Simulation summary

crystal, symmetry, method, result, measured
CsBiZr₂O₆, P4/mmm, PBE, calculated density 6.947 g/cm³; average nearest-neighbor distance 2.252 Å; lattice parameter a 4.215 Å; lattice parameter c 8.346 Å; average distance from the Cs site to its 12 nearest neighbors 3.125 Å, -
Sc₃In₂BN₆, P3m1, PBEsol, calculated density 5.947 g/cm³; average nearest-neighbor distance 2.178 Å; lattice parameter a 3.126 Å; lattice parameter c 15.15 Å; average distance from the B site to its 6 nearest neighbors 2.027 Å, -
Mo₄AlSe₈, F4̄3m, PBEsol, calculated density 6.671 g/cm³; average nearest-neighbor distance 2.435 Å; lattice parameter a 10.12 Å; average distance from the Al site to its 4 nearest neighbors 2.399 Å, -
wurtz-stannite Cu₂ZnSiS₄, -, PBEsol, calculated density 4.119 g/cm³; average nearest-neighbor distance 2.195 Å; lattice parameter a 7.276 Å; unit cell dimension b 6.358 Å; lattice parameter c 6.080 Å; average distance from the Si site to its 4 nearest neighbors 2.152 Å, "density = 3.94 g/cm³ (orthorhombic), a = 7.437, b = 6.4, c = 6.139 Å (296 K, diffraction, on the paper's own axes)"